First-principles data

InYN2 (indium yttrium nitride) in R3m
functional: BLYP
calculated band gap: 0.64 eV

α-quartz SiO2, +1.2% uniaxial strain parallel to [0001]
functional: HSE06@PBE
calculated band gap: 7.65 eV
experiment: unstrained SiO2 (quartz, P3121): band gap 9.0 eV (approximate)

Sn3SiO8 in R-3
functional: PBEsol
remark: doubtful: the k-points may have missed a band edge, or a crossing of bands
calculated band gap: 1.28 eV

Ti2GaAl intermetallic in P4/mmm, +4.5% uniaxial strain parallel to [110]
functional: PBE
calculated band gap: 0.00 eV

normal spinel Mg2TiO4 in Fd-3m
functional: HSE06
calculated band gap: 6.30 eV

Li2AgAs (lithium silver arsenide) in Cmcm
functional: revPBE+D3(BJ)
remark: doubtful: the gap is so narrow that the bands may be crossed or inverted
calculated band gap: 0.11 eV

Pb2SSe in P-1, P-1 configuration
functional: LDA
calculated band gap: 0.00 eV
experiment: PbS0.5Se0.5 (alloy, Fm-3m): band gap 0.33 eV (300 K)

AgAu2Pt intermetallic in F-43m, at the lattice parameters of AgAu2In
functional: RPBE
calculated band gap: 0.00 eV

Sn4S5Se3 in P3m1
functional: GLLB-SC
calculated band gap: 0.86 eV
experiment: SnS1.25Se0.75 (alloy, P-3m1): optical gap 1.71 eV (300 K, piezoreflectance)

Mg3Zn5O8 in Cm, -0.75% biaxial strain in the (100) plane
functional: LDA
calculated band gap: 1.39 eV

Pt4GeSi3 in R3m
functional: SCAN
calculated band gap: 0.00 eV

La2ScTaO7 (lanthanum scandium tantalum oxide) in Cmmm
functional: HSE06
calculated band gap: 4.28 eV